DFT results

Y4BNS2 (P2/m, monoclinic) was studied in rev-vdW-DF2, where its calculated VBM–CBM gap equals 0.0 eV. Within DD-r²SCANH, ordered ZnSe0.8Te0.2 (Imm2, orthorhombic) is found to have a calculated VBM–CBM gap of 2.4 eV. Within optB86b-vdW, MoPt2-type VPt2 is found to have a calculated VBM–CBM gap of 0.0 eV. Within HSE06, MgRuO4Cl (C2/m) (remark: doubtful) is found to have a calculated VBM–CBM gap of 1.2 eV. Within HSE06, wurtzite ZnO (P6_3mc, hexagonal) (-0.8% biaxial strain in the (10-10) plane) is found to have a calculated VBM–CBM gap of 2.3 eV. When unstrained ZnO (P63mc) is measured, the band gap is 3.4 eV. ZrAu2Zn (Fm-3m, cubic) was studied in r2SCAN, where its calculated VBM–CBM gap equals 0.0 eV. Within PBEsol, V5Al (Cmmm, orthorhombic) (at 10 GPa) is found to have a calculated VBM–CBM gap of 0.0 eV. Ba2GaSbO6 (Fm-3m, cubic) was studied in PBEsol, where its calculated VBM–CBM gap equals 0.4 eV. Within PBEsol, In3AlSb2As2 (R3m, rhombohedral) (+2.4% biaxial strain in the (0001) plane) is found to have a calculated VBM–CBM gap of 0.0 eV. Within TASK, BaSi6N8O (Imm2, orthorhombic) (at 3 GPa) is found to have a calculated VBM–CBM gap of 5.9 eV. Mg3Cu3In (R-3m, rhombohedral) was studied in PBEsol, where its calculated VBM–CBM gap equals 0.0 eV. Mg2Er (Fd-3m, cubic) was studied in PBEsol, where its calculated VBM–CBM gap equals 0.0 eV.